HSE06 gives Mg2Zn3Se5 in Imm2 (on the lattice of Mg2Zn3S5) a ⟨d_NN⟩ of 2.373 angstrom and an avg. NN distance at the Se site (4 neighbors) of 2.389 angstrom.
RPA@PBEsol gives CrW3C2N2 in P3m1, No. 156 (remark: doubtful: it includes the strain energy of another functional's geometry) an enthalpy of formation of -0.17 eV per atom.
HSE06 gives YGaO3 in Imma, No. 74 a theoretical band-gap energy of 5.64 eV.
HSE06 gives Sn2GeS6 in R-3, No. 148 (external pressure of 4 GPa) a theoretical band-gap energy of 1.76 eV.
r²SCAN+rVV10 gives Co6PtPd in P4/mmm, No. 123 an electronic density of states near the Fermi level (within about 0.2 eV) of 0.761 states/eV per atom, a spin polarization near the Fermi level of -66.53 % and a maximum local spin moment of 2.015 Bohr magnetons.
HSE06 predicts that ordered In0.125Ga0.625Al0.25P0.25As0.75 in Fmm2, No. 42 (-1.5% (001) biaxial strain) has a theoretical band-gap energy of 1.71 eV.
PBEsol gives BaIrGa2 in P63/mmc an electronic density of states near the Fermi level (within about 0.2 eV) of 0.813 states/eV per atom and a ΔE relative to Cmcm of 17.69 meV/atom.
HLE17 gives Ge2H6O2Te in Cmcm, No. 63 a theoretical lowest direct band-gap energy E_dir of 2.855 eV.
LDA predicts that C16H16N2S4 in P-1, No. 2 (external pressure of 4 GPa) has a theoretical lowest direct band-gap energy E_dir of 1.515 eV.
PBEsol predicts that FeTi2Te4 in C2/m, No. 12 has a θ_D from the mean sound velocity of 321.1 K.
rev-vdW-DF2 gives ordered MoTe1.75Se0.25 in Cm, No. 8 (-1.2% (100) biaxial strain) (remark: doubtful) a CBM effective mass of 0.48 m_e.
PET-OMat-S (machine-learned potential) predicts that Mg3Pt3Cu2 in Immm (remark: without LO-TO splitting) has a highest Γ-point phonon frequency of 309 cm⁻¹.
SOGGA gives Ti2Cr2N3 in I4/mmm, No. 139 an average volume per atom of 9.4 Å³/atom.
r2SCAN gives Ni6PdCo in P4/mmm, No. 123 an electronic density of states near the Fermi level (within about 0.2 eV) of 1.047 states/eV per atom, a spin polarization near the Fermi level of -74.43 % and a maximum local spin moment of 1.999 Bohr magnetons.
r²SCAN-L gives NbRh2 in Fd-3m, No. 227 (with the lattice vectors of NbCo2) an electronic density of states near the Fermi level (within about 0.2 eV) of 1.153 states/eV per atom.
PET-OMat-S (machine-learned potential) predicts that CoPt2Cu2Al in Fmm2 has an enthalpy of formation of -0.05 eV per atom.
GW (G0W0 from r²SCAN) predicts that ordered Zr0.5Ti0.5SeHBr in R3m, No. 160 (-2.25% (0001) biaxial strain) has a theoretical lowest direct band-gap energy E_dir of 2.664 eV.
r2SCAN predicts that CdGaSbTe in R3m, No. 160 has an average volume per atom of 31.9 Å³/atom.
r2SCAN predicts that AgRu7 in Fm-3m has an average volume per atom of 14.0 Å³/atom.
r2SCAN gives SrPbH2O2ClBr in P3m1, No. 156 (+1.6% [11-20] uniaxial strain) a hole eff. mass (directional harmonic avg.) of 1.844 m_e, a strain energy of 0.586 meV/atom and a uniaxial tensile stress (negative in compression) of 0.670 GPa.
HSE06 gives W2CoPtSi2 in R-3m, No. 166 an average volume per atom of 15.9 Å³/atom.
r2SCAN gives PtLi7 in Fm-3m, No. 225 (with the lattice vectors of PtAg7) an electronic density of states near the Fermi level (within about 0.2 eV) of 0.348 states/eV per atom.
AM05 predicts that HfNi4Li in F-43m has an electronic density of states near the Fermi level (within about 0.2 eV) of 0.858 states/eV per atom.
SevenNet-l3i5 (machine-learned potential) predicts that Sc3Hf2TaPt6 in Cmmm, No. 65 has an average volume per atom of 18.4 Å³/atom.
BLYP predicts that Cu6SnO8 in Fm-3m, No. 225 (external pressure of 6 GPa) has an electronic density of states near the Fermi level (within about 0.4 eV) of 0.433 states/eV per atom.
BEEF-vdW predicts that C4H12Br6O4Ta2 in P-1, No. 2 (ε_biax = -4.5% in the (001) plane, all other strains zero) has a theoretical band-gap energy of 2.57 eV.
LDA gives Zr2FeIr in P4/mmm an electronic density of states near the Fermi level (within about 0.2 eV) of 0.636 states/eV per atom, an average band velocity magnitude at E_F of 5.193 10⁵ m/s, a spin polarization near the Fermi level of 33.57 % and a maximum local spin moment of 1.072 Bohr magnetons.
As measured, C12H12N2Te2 (P-1) has a volume of 11.63 Å³/atom (93 K, diffraction). HSE06+D3(BJ) predicts that C12H12N2Te2 in P-1 has an average volume per atom of 11.2 Å³/atom.
HSE06+D3(BJ) gives C4H5N3O2 in P1, No. 1 (external pressure of 1.5 GPa) (remark: without LO-TO splitting) a highest Γ-point phonon frequency of 3274 cm⁻¹.
PBEsol gives AgAlTe2 in Pna2_1, No. 33 (remark: doubtful) a static relative permittivity of 10.5.
MACE-MPA-0 (machine-learned potential) predicts that CuBi3O6 in P2/m has a compression modulus of 82 GPa.
r2SCAN gives CsUF6 in R-3, No. 148 (remark: doubtful) a compression modulus of 16 GPa.